Cs2Hg2I4Br2·H2O (Pc): calculated and measured properties

Volume: calculated: r²SCAN+rVV10 33.04 Å³/atom | expt.: 34.30 Å³/atom (296 K, diffraction)